{"compound": "orthorhombic Ta2TiHfO8", "space_group": "C222", "method": "vdW-DF-cx", "largest atomic spin magnetic moment [μ_B]": 0.872}
{"compound": "tetragonal AlNiGd2O6", "space_group": "P4/mmm", "system": "external pressure of 4.5 GPa", "method": "DFT (PBE)", "remark": "doubtful", "largest atomic spin magnetic moment [μ_B]": 6.764}
{"compound": "monoclinic Ti2NiAs2O10", "space_group": "P2_1/c", "method": "PBE+U", "largest atomic spin magnetic moment [μ_B]": 1.800}
{"compound": "cubic Mn4Co3BaO12", "space_group": "Im-3", "method": "r2SCAN meta-GGA", "largest atomic spin magnetic moment [μ_B]": 3.550}
{"compound": "monoclinic CrNaP2S7", "space_group": "C2", "system": "(001) biaxial strain, ε = -1.2%", "method": "DFT (PBE)", "largest atomic spin magnetic moment [μ_B]": 2.787, "E_strained − E_unstrained [meV atom⁻¹]": 1.594, "average in-plane stress (σxx + σyy)/2 (tensile > 0) [GPa]": -0.789}
{"compound": "trigonal Ge2V2Te5", "space_group": "P-3m1", "system": "P-3m1 site ordering, fraction of unlike pairs = 43%", "method": "r2SCAN+rVV10", "largest atomic spin magnetic moment [μ_B]": 2.337}
{"compound": "Gd3NbSb5", "space_group": "P63/mcm", "method": "PBE+U", "largest atomic spin magnetic moment [μ_B]": 6.930}
{"compound": "VSnSe4", "system": "sheet, +2% uniaxial strain along a shortest lattice vector, other dimensions held", "method": "DFT-LDA", "remark": "doubtful", "largest atomic spin magnetic moment [μ_B]": 0.001}
{"compound": "cubic strontium nickel tungstate", "method": "WC", "largest atomic spin magnetic moment [μ_B]": 1.593, "expt.": "Sr2NiWO6 (I4/m): ordered moment 1.9 μB (for Ni, give or take 0.2, at 1.5 K, by neutron diffraction, on a powder)"}
{"compound": "monoclinic V2Nb4K2O13", "space_group": "C2/m", "method": "PBE+U", "largest atomic spin magnetic moment [μ_B]": 2.520}
{"compound": "orthorhombic Co3MnRb4F12", "space_group": "Cmmm", "method": "PBE+U", "largest atomic spin magnetic moment [μ_B]": 4.670}
{"compound": "La4PdNiO8", "space_group": "C2/m", "method": "HSE06 hybrid DFT", "remark": "not the ground state", "largest atomic spin magnetic moment [μ_B]": 1.663}
{"compound": "tetragonal Zn4Mn3Cr", "space_group": "P4/mmm", "method": "r2SCAN meta-GGA", "remark": "not the ground state", "largest atomic spin magnetic moment [μ_B]": 3.577}
{"compound": "monoclinic FeMnLi2O4", "space_group": "P2", "method": "optB88-vdW", "largest atomic spin magnetic moment [μ_B]": 3.517}
{"compound": "monoclinic CrHfSr2O6", "space_group": "C2/m", "method": "PBE+U", "largest atomic spin magnetic moment [μ_B]": 2.060}
{"compound": "NiCrO4", "space_group": "Cmcm", "method": "PBEsol+U", "largest atomic spin magnetic moment [μ_B]": 1.537}